Calculated properties

formula & space group & case & experiment & method & volume [Å³ per atom] \\
\hline
Mg4 S2 Se1 Te1 & Pm, no. 6 & - & - & PET-OMat-S (machine-learned potential) & 27 \\
H2 I5 In1 & P1, no. 1 & - & - & rVV10 & 35 \\
2H-tantalum ditelluride & - & - & TaTe2 (C2/m): volume 26.32 Å³/atom (diffraction) & r2SCAN+rVV10 & 27 \\
α-strontium metasilicate & C2/c, no. 15 & +0.8% biaxial strain in the (100) plane & unstrained SrSiO3 (C2/c): volume 14.92 Å³/atom (293 K, diffraction) & rigid-ion Morse (force field) & 16 \\